How well do first-principles methods describe Sr4Mn3O8Cl2 (I4/mmm)?

Volume
- calculated, r2SCAN+U+rVV10: 13.92 Å³/atom
- calculated, DFT (r2SCAN): 14.11 Å³/atom
- calculated, r2SCAN+U: 14.18 Å³/atom
- expt.: 14.16 Å³/atom (diffraction)